Simulation summary

r2SCAN+rVV10 gives zirconium monoarsenide [Fm-3m, no. 225] an average volume per atom of 20.2 A^3/atom. As measured, ZrAs (P63/mmc) has a volume of 20.16 Å³/atom (diffraction).

phonons alone in r2SCAN, at 300 K predicts that B₄NbSc [Pmmm, no. 47] has an electron MFP at 300 K from r²SCAN of 30.1 nm.

r2SCAN with independent particles and LDA's gap, at 589 nm predicts that Ba₂H₆Zn [Fm-3m, no. 225] (gap: own, wavelength: 589, thickness: 500) has a refractive index at 589 nm of 2.72 and a birefringence at 589 nm of 0.000.

r2SCAN+rVV10 gives cesium tin bromide [R-3c, no. 167] an average electron effective mass of 0.33 m_0.

r2SCAN+rVV10 gives AgBr₂Li [I-42d, no. 122] an average volume per atom of 26.7 A^3/atom.

PET-MAD, quasi-harmonic to first order, on a structure that the potential relaxed and DFT didn't gives Pa₂Pd₃Rh₃ [Im-3m, no. 229] a mean linear thermal expansivity at 300 K calculated with a machine-learned force field (MLFF) of 7.1 10⁻⁶/K, a MLIP-predicted mean CLTE, 300 K to 1000 K of 7.3 10⁻⁶/K, a Grüneisen γ (300 K, ML potential) of 1.81, a thermal pressure coefficient at 300 K from a machine-learning potential of 4.31 MPa/K, a lattice thermal expansion coefficient (1/a)(da/dT) at 300 K with an ML potential of 7.1 10⁻⁶/K and an α_b (300 K, MLIP) of 7.1 10⁻⁶/K.

HSE06 gives Hg₂O₁₂S₃Zn₂ [C2/c, no. 15] a theoretical minimum direct band gap of 4.16 eV.

r2SCAN gives CCdO₆Re [P-1, no. 2] a mass density of 4.62 g/cm³, a formation energy ΔE_cp relative to the most competing phases of 101 meV per atom and a cohesive energy (E_coh) of 5.22 eV atom⁻¹.

r2SCAN gives Ag₂Sr₃Te₂ [R-3m, no. 166] a mass density of 5.26 g/cm³, a formation energy ΔE_cp relative to the most competing phases of 26 meV per atom, a cohesive energy (E_coh) of 3.50 eV atom⁻¹ and a DOS at E_F of 0.16 per eV per atom.

r2SCAN+rVV10 gives ordered InSe₀.₅S₀.₅ [C2, no. 5] a theoretical band gap of 0.60 eV.

r2SCAN gives LaPd2Si [Pnma] an enthalpy of formation of -0.94 eV atom⁻¹.

PBE gives Cs₂Pt₃Se₂Te₂ [R3m, no. 160] a mass density of 6.57 g/cm³, a formation energy ΔE_cp relative to the most competing phases of 15 meV per atom and a cohesive energy (E_coh) of 3.79 eV atom⁻¹.

HSE06 gives Li2SnO3 [C2/m] a theoretical band gap of 5.19 eV.

r2SCAN predicts that GeHfTe [P4/nmm, no. 129] has a line resistivity at 8 nm linewidth and 300 K (square cross-section, r2SCAN) of 34.0 micro-ohm cm.

HSE06 gives strontium hydride [P4₂/mnm, no. 136] an enthalpy of formation of -0.47 eV atom⁻¹. As measured, SrH2 (Pnma) has a formation enthalpy of -180 kJ/mol (at 298 K).

r2SCAN gives Li₂Se₂Zn [P2/m, no. 10] a mass density of 4.12 g/cm³, a formation energy ΔE_cp relative to the most competing phases of 41 meV per atom and a cohesive energy (E_coh) of 3.09 eV atom⁻¹.